First-principles data

HgP2 (space group I4122); DFT (PBEsol); lowest optical phonon frequency at Γ (imaginary shown as negative) 23.88 cm-1
MgAgGaSe2S (space group P1, No. 1); hybrid DFT (HSE06); average volume per atom 24.4 Å^3/atom
rock-salt InN, +3% axial strain along [110] at fixed cross-section; DFT (PBEsol) (remark: without LO-TO splitting); ω_max(Γ) 280 cm-1 [measured: InN (F-43m): highest zone-centre phonon = 457 cm⁻¹ (film, Raman scattering)]
ZnNbCu4 (space group F-43m, No. 216), lattice fixed to that of MgNbCu4; vdW-DF-cx; calculated VBM–CBM gap 0.00 eV
BiSF (space group P3m1, No. 156); r2SCAN+D3(BJ); formation energy from the elements -1.39 eV/atom
ordered Cd0.75Zn0.25Te (space group R3m, No. 160); Stillinger-Weber (force field); lowest optical phonon frequency at Γ (imaginary shown as negative) 34.43 cm-1
HfCuAl2 (space group P4/mmm); hybrid DFT (HSE06); average DOS within approximately ±0.2 eV of the Fermi level 0.270 states/eV per atom; ⟨vF⟩ 7.920 10⁵ m/s; GH 78.46 GPa; Hill Young's modulus EH 192.5 GPa; C11 199.0 GPa; C12 84.43 GPa
Cs2Li2SSe (space group P4mm, No. 99); DFT (r2SCAN); reciprocal of the direction-averaged inverse hole effective mass 1.179 mₑ